Computed values

[PET-OMAD-S (machine-learned potential)] gamma′-NbCo₃, at p = 7.5 GPa: G_VRH = 148.4 GPa, VRH-averaged elastic modulus E = 379.1 GPa, elastic tensor component C11 = 425.4 GPa, elastic tensor component C12 = 213.0 GPa, elastic tensor component C44 = 185.7 GPa, Poisson's ratio (Voigt–Reuss–Hill average) = 0.277
[DFT (PBEsol)] hexagonal InAlO₃ (P6₃/mmc), at the lattice parameters of InGaO₃: calculated direct gap Eg,dir = 2.158 eV
[GFN1-xTB (tight binding)] orthorhombic WMo₃S₈ (Pmm2), at p = 3 GPa: calculated band gap = 1.21 eV
[DFT (PBEsol)] orthorhombic Cd₄S₂SeTe (Pmmm) (remark: doubtful): near-Fermi-level density of states (DOS, window half-width ≈ 0.2 eV) = 0.163 states/eV per atom
[rev-vdW-DF2] AlBP2 (C2/m), +2% uniaxial strain along [010]: d_max from B to its first coordination shell = 2.129 Å, average Poisson strain = -0.309 %
[DFT (PBE)] Ga5AlN6 (Cm), -2.4% biaxial strain in the (001) plane: hole conductivity effective mass (directional harmonic mean) = 0.497 m_e, strain energy = 17.93 meV atom⁻¹, average in-plane stress (tensile positive) = -10.76 GPa
[DFT (PBE)] orthorhombic SrAl₂HfO₆ (Imm2), -0.8% (001) biaxial strain: V/N = 10.5 Å^3/atom
[DFT (PBEsol)] hexagonal Pd₆GeSi₂ (P-6): near-Fermi-level density of states (DOS, window half-width ≈ 0.2 eV) = 0.232 states/eV per atom
[DFT (PBEsol)] orthorhombic Co₂PtO₄ (Imma) (remark: not the ground state): near-Fermi-level density of states (DOS, window half-width ≈ 0.4 eV) = 0.782 states/eV per atom, near-EF spin polarization = -60.66 %, largest local magnetic moment (spin contribution) = 2.432 μB
[HSE06 hybrid DFT] In5PAs4 (I-4m2), +4.5% biaxial strain in the (001) plane (remark: doubtful: the step to a band edge, which was taken from another method's bands, may not hold here): calculated band gap = 0.00 eV
[DFT (PBEsol)] cubic lithium iodide (remark: without LO-TO splitting): highest-frequency Γ mode without LO–TO splitting = 163 cm-1 [observed: LiI (Fm-3m): highest zone-centre phonon 144 cm⁻¹ (film, far-infrared transmission)]
[DFT (PBEsol)] ZnSiO3 (C2/m) (remark: doubtful: it includes the strain energy of another functional's geometry): ΔHf = -2.13 eV atom⁻¹ [observed: ZnSiO3 (phase not stated): formation enthalpy -1260 kJ/mol (298 K)]
[r2SCAN+D3(BJ)] monoclinic HfPtSe₄ (P2/m), -0.5% (100) biaxial strain: calculated band gap = 0.35 eV
[LDA+U] shandite Co₃Sn₂S₂, ferromagnetic: net spin moment = 0.43 μB per atom [observed: Co3Sn2S2 (shandite, R-3m): saturation moment per atom 0.13 μB]
[DFT (PBEsol)] tetragonal tantalum phosphide (I4₁md) (remark: without LO-TO splitting): highest-frequency Γ mode without LO–TO splitting = 410 cm-1 [observed: highest zone-centre phonon 410.9 cm⁻¹ (non-centrosymmetric body-centred tetragonal (NbAs type), single crystal, 300 K, polarized micro-Raman)]
[DFT (PBE)] trigonal yttrium iodide (P-31m) (remark: doubtful: it includes the strain energy of another functional's geometry): ΔHf = -1.57 eV atom⁻¹ [observed: YI3 (R-3): formation enthalpy -137 kcal/mol (298 K)]
[DFT (PBEsol)] Ge2SSe (P21/m): electron effective mass m* = 0.25 m_e
[DFT (PBE)] orthorhombic Pb₂SnTiO₆ (Pmm2): density = 8.122 g/cm3, mean NN distance = 2.061 Å, a = 4.024 Å, unit-cell parameter b = 7.984 Å, c lattice constant = 4.308 Å, avg. NN distance at the Pb site (12 neighbors) = 2.939 Å
[r2SCAN meta-GGA] orthorhombic ZrTiSi₂ (Pmc2₁), uniaxially strained by +2% along [001], zero transverse strain: mean NN distance = 2.551 Å, shortest center-to-vertex distance in the Ti coordination polyhedron = 2.684 Å, d_max from Ti to its first coordination shell = 2.857 Å
[DFT (PBEsol)] cubic TiGe (F-43m) (remark: doubtful: the gap is so narrow that the bands may be crossed or inverted): calculated band gap = 0.14 eV
[r2SCAN meta-GGA] orthorhombic tungsten trioxide (Cmcm), -1% axial strain in the [100] direction (remark: doubtful): hole conductivity effective mass (directional harmonic mean) = 1.575 m_e
[DFT (PBEsol)] monoclinic Co₆AsP (C2), -1% (010) biaxial strain: d_max from As to its first coordination shell = 2.431 Å, out-of-plane strain ε⊥ for the (010) orientation = 1.151 %
[DFT (PBE)] monoclinic Hf₂W₅N₇ (C2/m): near-Fermi-level density of states (DOS, window half-width ≈ 0.4 eV) = 0.304 states/eV per atom
[Stillinger-Weber (force field)] Hg2Cd2S3Se (P3m1): incompressibility = 61 GPa
[DFT (PBE)] hexagonal HfTaFe₄ (P6₃mc), -1.5% (0001) biaxial strain (remark: doubtful): net spin moment = 0.81 μB per atom
[HSE06@PBE] SnSi5Ge6 (C2), +1% uniaxial strain along [010]: calculated band gap = 0.94 eV
[HSE06 hybrid DFT] orthorhombic SnSiO₄ (Imm2), at p = 7.5 GPa: calculated direct gap Eg,dir = 4.825 eV
[DFT-LDA] tetragonal Re₃MoO₁₂ (P4/mmm): near-Fermi-level density of states (DOS, window half-width ≈ 0.4 eV) = 0.189 states/eV per atom
[DFT (PBEsol)] Fe₂SbPSe₆, two-dimensional crystal: net spin moment = 0.17 μB per atom
[DFT (PBEsol)] SrCaSi (Pnma), +1% biaxial strain in the (001) plane: V/N = 29.7 Å^3/atom [observed: unstrained SrCaSi (Pnma): volume 30.63 Å³/atom (diffraction)]
[optB86b-vdW+U] Zn2SSe (R3m): hole conductivity effective mass (directional harmonic mean) = 0.336 m_e
[DFT (PBEsol)] cubic RbOs₂S₆ (Fd-3m): near-Fermi-level density of states (DOS, window half-width ≈ 0.4 eV) = 0.901 states/eV per atom